{"formula": "C12H24MnN6O2S4", "sg": "P21/c", "xc": "r2SCAN+D3(BJ)", "largest atomic spin magnetic moment [Bohr magnetons]": 4.344}
{"formula": "RbCuCrTe₂", "sg": "I-4m2", "xc": "HSE06", "largest atomic spin magnetic moment [Bohr magnetons]": 3.836}
{"formula": "C₁₄H₂₄N₂NiO₁₅P₄", "sg": "C2/c", "case": "ε_biax = -2% in the (001) plane", "xc": "N12-SX", "largest atomic spin magnetic moment [Bohr magnetons]": 1.703}
{"formula": "NdAuAl", "sg": "P-62m", "case": "on the lattice of NdCuAl", "xc": "LDA+U+SOC", "largest atomic spin magnetic moment [Bohr magnetons]": 3.307, "maximum on-site orbital magnetic moment (absolute value) [Bohr magnetons]": 3.165}
{"formula": "Sr₂IrO₄", "sg": "P4/mmm", "xc": "PBEsol", "largest atomic spin magnetic moment [Bohr magnetons]": 1.504, "measured": "Sr2IrO4 (single-layer Ruddlesden-Popper, tetragonal, I41/acd): ordered moment = 0.29 μB (for Ir, neutron powder diffraction)"}
{"formula": "Mn3HgS2Se2", "sg": "R3m", "xc": "HSE06", "largest atomic spin magnetic moment [Bohr magnetons]": 4.548}
{"formula": "CuV₂O₆", "sg": "Amm2", "xc": "HSE06", "largest atomic spin magnetic moment [Bohr magnetons]": 0.761, "measured": "CuV2O6 (triclinic, P-1): ordered moment = 0.7 μB (for Cu, 0 K, powder neutron diffraction with NMR extrapolation)"}
{"formula": "LiOsCl₆", "sg": "R-3", "xc": "r2SCAN", "remark": "doubtful: two programs disagree under PBEsol", "largest atomic spin magnetic moment [Bohr magnetons]": 2.042}
{"formula": "VGaF₃", "sg": "Pm-3m", "xc": "PBEsol", "largest atomic spin magnetic moment [Bohr magnetons]": 2.238}
{"formula": "V₄ZrS₁₀", "sg": "P-3m1", "case": "ε_biax = -3% in the (0001) plane", "xc": "HSE06", "largest atomic spin magnetic moment [Bohr magnetons]": 1.236}
{"formula": "RbCrSe2", "sg": "R-3m", "case": "spins up-up-down-down", "xc": "PBEsol+U", "largest atomic spin magnetic moment [Bohr magnetons]": 3.140, "relative energy (ferromagnetic start = 0) [meV per Cr atom]": 86.73}
{"formula": "Sr₂Cr₃As₂O₂", "sg": "I4/mmm", "case": "ferromagnetic configuration", "xc": "HSE06", "largest atomic spin magnetic moment [Bohr magnetons]": 3.445, "measured": "Sr2Cr3As2O2 (I4/mmm): ordered moment = 2.68 μB (for Cr, neutron powder diffraction)"}
{"formula": "EuSrTi₂O₆", "sg": "I-42m", "case": "P = 6 GPa", "xc": "HSE12s", "largest atomic spin magnetic moment [Bohr magnetons]": 6.710}
{"formula": "C12H10CuN12", "sg": "P-1", "case": "+1.5% biaxial strain in the (001) plane", "xc": "AK13", "largest atomic spin magnetic moment [Bohr magnetons]": 0.660}
{"formula": "spinel Ni₂GeO₄", "case": "+3% axial strain along [110] at fixed cross-section", "xc": "PBEsol", "largest atomic spin magnetic moment [Bohr magnetons]": 1.547, "ΔE vs. the undeformed cell [meV/atom]": 7.882, "uniaxial normal stress (compression negative) [GPa]": 8.658, "measured": "unstrained Ni2GeO4 (cubic, Fd-3m): ordered moment = 2.2 μB (for Ni, 4.2 K)"}
{"formula": "CuZnS2O8", "sg": "C2/m", "case": "+1.5% biaxial strain in the (001) plane", "xc": "r2SCAN", "largest atomic spin magnetic moment [Bohr magnetons]": 0.740, "ΔE vs. the undeformed cell [meV/atom]": 2.702, "mean in-plane normal stress in the tension-positive convention [GPa]": 2.567}
{"formula": "MnC₁₈N₅H₁₆O₄", "sg": "P-1", "case": "+4.5% axial strain along [001] at fixed cross-section", "xc": "LDA+U", "largest atomic spin magnetic moment [Bohr magnetons]": 3.720}
{"formula": "NiSbO₂", "sg": "C222₁", "case": "ferromagnetic configuration", "xc": "HSE06", "largest atomic spin magnetic moment [Bohr magnetons]": 0.986}
{"formula": "MnGa2SbO8", "sg": "Cmmm", "case": "at 5 GPa", "xc": "HSE06", "largest atomic spin magnetic moment [Bohr magnetons]": 2.619}
{"formula": "PuGe₂", "sg": "C2/c", "case": "+2.25% uniaxial deformation along [001]", "xc": "PBEsol", "largest atomic spin magnetic moment [Bohr magnetons]": 4.945}
{"formula": "Li3CeSb2", "sg": "P-3m1", "xc": "PBEsol", "largest atomic spin magnetic moment [Bohr magnetons]": 0.876}
{"formula": "TiVSn₂S₈", "sg": "P-3m1", "case": "ε_biax = -3.6% in the (0001) plane", "xc": "HSE06+D3(BJ)", "largest atomic spin magnetic moment [Bohr magnetons]": 1.185}
{"formula": "C₈H₂₄Cl₂CuN₄O₈", "sg": "P-1", "xc": "PBEsol+D3(BJ)", "largest atomic spin magnetic moment [Bohr magnetons]": 0.512}
{"formula": "K₂BaIrO₄", "sg": "I-4m2", "case": "ε_biax = -2% in the (001) plane", "xc": "optB88-vdW", "largest atomic spin magnetic moment [Bohr magnetons]": 1.509}